| crystal | space group | system | functional | remark | result | lab value |
|---|---|---|---|---|---|---|
| grattarolaite (Fe3PO7) | - | - | PBEsol | not the ground state | lattice constant a 8.044 Å; lattice constant c 6.919 Å; density 3.989 g/cm³; mean distance to the nearest neighbour 1.740 Å | a = 7.998, c = 6.854 Å (rhombohedral, non-centrosymmetric, single crystal, hexagonal setting, single-crystal X-ray diffraction), density = 4.06 g/cm³ (single crystal, 298 K, X-ray diffraction) |
| Ti2CN | #25 | -0.8% uniaxial deformation along [010] | r²SCAN | - | volume 10.2 Å³ per atom | - |
| ReWTa | #38 | - | LDA | doubtful: it includes the strain energy of another functional's geometry | energy of formation -0.11 eV per atom | - |
| HfO2 | #137 | - | PW91 | doubtful: it includes the strain energy of another functional's geometry | energy relative to the fluorite structure -25.52 meV/atom | - |
| hexagonal NiAgO2 | #194 | - | MACE-MPA-0 (machine-learned potential) | - | volume 11.9 Å³ per atom | NiAgO2 (R-3m): volume = 11.45 Å³/atom (diffraction) |
| Cd3V2O7 | Cmc21 | - | PBE+U | - | net moment 0.17 μB per atom | - |
| Ta2O5 | #65 | (100) in-plane biaxial strain of -1% | PET-OMAD-S (machine-learned potential) | - | energy relative to the unstrained cell 4.178 meV/atom; mean in-plane stress, positive in tension -4.947 GPa | - |
| Al6Se5S | - | freestanding sheet, biaxial strain ε∥ = +1% | LDA | - | ionization potential 5.96 eV | - |